Computed values

In the lab, EuMnO3 (Pnma) shows a volume of 11.67 Å³/atom (diffraction). vdW-DF-cx predicts that perovskite EuMnO₃ has a V/N of 11 Å^3/atom.
r²SCAN+D4 predicts that In₆S₇ (P2₁/m) has a formation energy from the elements of -0.7 eV/atom.
DFT-r2SCAN predicts that Pb₅Ge₃O₁₁ (P3) has a formation energy from the elements of -1.6 eV/atom.
revPBE+D3 gives CaTi2O4-type MgCr₂O₄ a modulus of elasticity in shear (isotropic) of 101 GPa, an effective isotropic Young modulus Y of 257 GPa, an isotropic Poisson's ratio of 0.276, a second-order elastic constant C11 of 347 GPa, a second-order elastic constant C12 of 114 GPa and a second-order elastic constant C13 of 72.1 GPa.
vdW-DF-cx gives spinel-type K₂Cd(CN)₄ a theoretical bandgap energy of 6.0 eV.
revPBE gives BaCoF₄ (Cmc2₁) an ion-clamped dielectric constant of 2.70.
Measurements on CeC2 (I4/mmm) find a = 3.878, c = 6.488 Å (diffraction). B3LYP predicts that tetragonal CeC2 (I4/mmm) has a lattice parameter a of 3.944 Å and a lattice constant c of 6.512 Å.
When PbS (Fm-3m) is measured, the longitudinal speed of sound is 3450 m/s, or 3.45 km/s (300 K, ultrasonic pulse-echo), the transverse speed of sound is 1900 m/s (300 K, ultrasonic pulse-echo) and the Debye temperature is 229 K (from elastic constants). revPBE gives galena (PbS) (Fm-3m) a longitudinal sound speed cl of 3.49 km s⁻¹, a transverse sound speed cT of 2.01 km s⁻¹ and a ΘD of 215 K.